Simulation summary

According to DFT (r2SCAN), CoNiSi₂ [P2₁/m] has a net magnetic moment μ of 0.1 Bohr magnetons per atom.
According to HSEsol, Rb₂O₈IBr [I-4m2] (under 7.5 GPa) has a theoretical Eg^dir of 4.623 eV.
At the DFT-PBEsol level, ZrFe2In [P4/mmm] shows a lowest optical phonon frequency at Γ (imaginary shown as negative) of 130.9 cm^-1.
According to DFT (r2SCAN), KCdCO₃F [P-6m2] (under 6 GPa) has a ΔV/V of -6.890 %.
At the WC level, FeTi₂S₄ [Fd-3m] shows a net magnetic moment μ of 0.0 Bohr magnetons per atom.
According to optB88-vdW, Ag₂Cu₅ [I4/mmm] (remark: doubtful: it includes the strain energy of another functional's geometry) has a formation energy from the elements of 0.1 eV per atom.
At the hybrid DFT (HSE06) level, Ru2CoNi2Al3 [R3m] (+3% uniaxial strain along [1-100]) (remark: doubtful: the cells may be in different spin or electronic states, so their differences needn't come from the stated change) shows a net magnetic moment μ of 0.4 Bohr magnetons per atom.
According to DFT (r2SCAN), InAl₃SbAs₃ [P3m1] has a bulk modulus K of 65 GPa.
At the DFT-PBEsol level, KTlBr₂ [R-3m] (at the lattice parameters of KTlI₂) shows a bulk modulus K of 6 GPa.
According to PET-MAD-S 1.6 (machine-learned potential), cesium hexafluorobromate (CsBrF₆) [R-3m] has a mean atomic volume of 19 Å^3/atom. In experiments on CsBrF6 (R-3), the volume is 17.48 Å³/atom (diffraction).
According to DFT-PBEsol, In₃Ga₄P₄As₃ [R3m] ((0001) in-plane biaxial strain of -3%) has an E(ε) − E(0) of 20.98 meV/atom and a half-trace of the in-plane stress tensor (compression negative) of -4.901 GPa.
According to HSE06@PBE, magnesium silicide (Mg₂Si) [Fm-3m] has a theoretical Eg^dir of 2.551 eV. Measurements on Mg2Si (Fm-3m) find a smallest direct gap of 2.27 eV (antifluorite, E0 transition at k = 0, tentative assignment, electroreflectance).